We ran r²SCAN on ordered Hg0.5Zn0.5Se0.5Te0.5 in Cc, monoclinic and found that its direction-averaged hole mass mh (harmonic mean) is 0.103 m₀, its modulus of rigidity (Hill average) is 19.76 GPa, its E_VRH is 52.40 GPa, its isotropic Poisson ratio (VRH) is 0.326 and its longitudinal wave velocity of the polycrystalline aggregate is 3.347 km/s.
We ran PET-OMAD-S (machine-learned potential) on Nb2WAl in Fm-3m, cubic and found that its atomic volume is 16.5 A^3/atom.
When SrCoO6Br in P312, trigonal is calculated with LDA+U, the softest optical mode frequency at q = 0 (negative if unstable) is 133.7 cm⁻¹, the mean electronic dielectric constant ε∞ is 4.829 and the mean long-wavelength refractive index is 2.197.
When ScZrSi2As2 in P4mm, tetragonal is calculated with HSE (remark: without LO-TO splitting), the ω_max(Γ) is 296 cm⁻¹.
We ran DFT-LDA on Sr3PbO4 in Amm2, orthorhombic (+3% biaxial strain in the (100) plane) and found that its computed Eg^dir is 2.007 eV.
When CoRhIn2O8 in P-1, triclinic is calculated with PBEsol+SOC, the net magnetization is 0.17 μ_B/atom.
When Ba2CaWO6 in C2/m, monoclinic (+1% uniaxial strain along [001]) is calculated with r²SCAN, the largest Ba–ligand distance in the first coordination shell is 3.256 Å and the average lateral strain is -0.290 %.
We ran DFT-LDA on ordered Cd0.5Hg0.5Se in I-42d, tetragonal and found that its computed VBM–CBM gap is 0.00 eV.
When Li2SiSSe2 in Cmc21 (on the lattice of Li2GeSSe2) is calculated with HSE, the mean nearest-neighbour (NN) spacing is 2.331 Å and the Si-site bond length averaged over the 4 nearest neighbours is 2.227 Å.
When TiTaWAg in P4mm, tetragonal (on the lattice of TiTaWRu) is calculated with r²SCAN, the D(E) averaged from about 0.2 eV below to about 0.2 eV above EF is 0.915 states/eV per atom, the average vF is 3.550 10⁵ m/s, the orientationally averaged unscreened plasma frequency is 4.988 eV, the ab-plane unscreened plasma frequency is 4.756 eV, the Drude plasma energy ħω_p along the c axis is 5.423 eV and the ρ0λ averaged over transport directions is 8.316 10⁻¹⁶ Ω m².
When Au2HgGeTe4 in I-42m, tetragonal (+1% uniaxial strain along [100]) is calculated with r2SCAN+SOC, the D(E) averaged from about 0.2 eV below to about 0.2 eV above EF is 0.100 states/eV per atom.
We ran DD-RSH-CAM on AgCuAl2S4 in I-42m, tetragonal and found that its computed VBM–CBM gap is 3.12 eV.
We ran r²SCAN on RbKBaSrBr6 in R3 and found that its static εr is 5.6.
We ran rVV10 on SiSeS in P2/m, monoclinic and found that its softest optical mode frequency at q = 0 (negative if unstable) is 114.6 cm⁻¹.
We ran PET-OMAD-S (machine-learned potential) on HgInAsSe in R3m and found that its atomic volume is 28.5 A^3/atom.
We ran MACE-MPA-0 (machine-learned potential) on BaCu4P2 in R-3m, rhombohedral and found that its K0 is 83 GPa.
When ordered MgSi0.5Ge0.5O3 in C2/m, monoclinic is calculated with DFT-LDA, the atomic volume is 8.5 A^3/atom.
We ran r²SCAN on KNa2N9 in C2/m, monoclinic and found that its direction-averaged hole mass mh (harmonic mean) is 2.354 m₀, its frequency of the highest optical mode at Γ in the computed cell is 2175 cm⁻¹ and its excess enthalpy over a mechanical mixture of R-3m KN3 and R-3m NaN3 is 4.313 meV/atom.
We ran r²SCAN on In5Ga2P3Bi4 in R3m, rhombohedral and found that its ΔEf is -0.05 eV atom⁻¹.
When ordered Ba0.5Ca0.5S in P63/mmc, hexagonal is calculated with r2SCAN+D3(BJ)-ATM, the atomic volume is 27.1 A^3/atom.
We ran HSE on CoNi3Pd2 in P2/m, monoclinic and found that its net magnetization is 0.98 μ_B/atom.
When wurtzite GaP in P63mc (-0.75% biaxial strain in the (10-10) plane) is calculated with r²SCAN (remark: without LO-TO splitting), the ω_max(Γ) is 382 cm⁻¹. When unstrained GaP (zincblende, F-43m) is measured, the highest zone-centre phonon is 365 cm⁻¹ (quoted experimental phonon frequency).
We ran GGA-PBEsol on Sc3PtRh2Ga3 in P-62m, hexagonal and found that its ΔEf is -0.93 eV atom⁻¹.
When LaAgO3 in Ama2 is calculated with GGA-PBEsol, the atomic volume is 14.7 A^3/atom.
We ran DFT-LDA on PbGeTeO6 in P312, trigonal and found that its direction-averaged hole mass mh (harmonic mean) is 0.648 m₀.
When stannite Cu2HgSnSe4 in I-42m, tetragonal is calculated with HSE, the computed VBM–CBM gap is 0.32 eV. Measurements on it find a band gap of 0.17 eV (tetragonal).
When La2ZnO4 in I4/mmm is calculated with BEEF-vdW, the ΔEf is -2.87 eV atom⁻¹.
When LaZnAl in Ima2, orthorhombic is calculated with rev-vdW-DF2, the D(E) averaged from about 0.2 eV below to about 0.2 eV above EF is 0.484 states/eV per atom.
When RbCsMgBr2Cl2 in I4mm, tetragonal is calculated with r2SCAN+D3(BJ), the direction-averaged hole mass mh (harmonic mean) is 1.933 m₀.
When Sr4TeS3 in Pm-3m is calculated with vdW-DF3-opt1, the direction-averaged hole mass mh (harmonic mean) is 0.418 m₀, the modulus of rigidity (Hill average) is 30.99 GPa, the E_VRH is 76.53 GPa, the frequency of the highest optical mode at Γ in the computed cell is 196.6 cm⁻¹, the excess enthalpy over a mechanical mixture of Fm-3m SrS and Fm-3m SrTe is 82.91 meV/atom and the isotropic Poisson ratio (VRH) is 0.235.
We ran PET-OMat-S (machine-learned potential) on CsKPtC2 in P3m1 and found that its frequency of the highest optical mode at Γ in the computed cell is 1800 cm⁻¹.
When Ag2InBS4 in I-4, tetragonal (+3% biaxial strain in the (001) plane, other dimensions held) is calculated with GGA-PBEsol, the softest optical mode frequency at q = 0 (negative if unstable) is 33.50 cm⁻¹.